r2SCAN+U run on K2Ra2V3F12 (P3m1) (remark: the magnetic order is undecided) finished: highest magnetic moment on any atom = 2.23 Bohr magnetons, spontaneous magnetization = 0.12 T, energy change from FM to the most stable non-FM ordering = -73 meV per magnetic atom
r2SCAN+U run on farringtonite-type Co3(PO4)2 (P21/c) finished: V/N = 12.4 Å^3/atom [measured: volume = 11.17 Å³/atom (diffraction)]
PET-OMat run on BaMo₂O₄ (P2₁/m), temperature: 1600 finished: linear thermal expansivity α averaged over 300–1600 K in MD with a foundation potential = 11.8 10⁻⁶/K, thermal expansion anisotropy (max − min over the cell axes) from 300 K to 1600 K in MD with a universal interatomic potential = 8.4 10⁻⁶/K
r2SCAN+rVV10 run on KAg₂BS₃ (Pmmn) finished: magnetic moment per atom = 0.00 μB/atom
r2SCAN+U run on RbCo₂F₆ (F4̄3m) finished: mass per unit volume = 4.16 g cm⁻³
r2SCAN run on Li₂BaSb (P4/nmm) finished: mass per unit volume = 3.56 g cm⁻³, ΔE vs. competing phases = 83 meV per atom, energy of cohesion = 2.72 eV atom⁻¹, DOS at the Fermi level = 0.25 per eV per atom
r2SCAN+U run on LiFe₃O₆ (R3) finished: ΔHf = -1.52 eV atom⁻¹
r2SCAN+U run on Fr₅Co₂O₇ (Cmm2) finished: calculated energy gap = 0.56 eV
r2SCAN run on Rh₈IrAg₃Zn₁₂ (I4/mmm) finished: bulk modulus K = 179 GPa
HSE06 run on Ba₂IrH₅ (P4/nmm) finished: calculated energy gap = 0.79 eV
HSEsol run on SrCaP₂Se₆ (Pc) finished: calculated minimum direct band gap = 3.18 eV, mass per unit volume = 4.36 g cm⁻³, ΔE vs. competing phases = 2 meV per atom
r2SCAN+U run on Ba3Co3O8 (P-3m1) finished: magnetic moment per atom = 0.50 μB/atom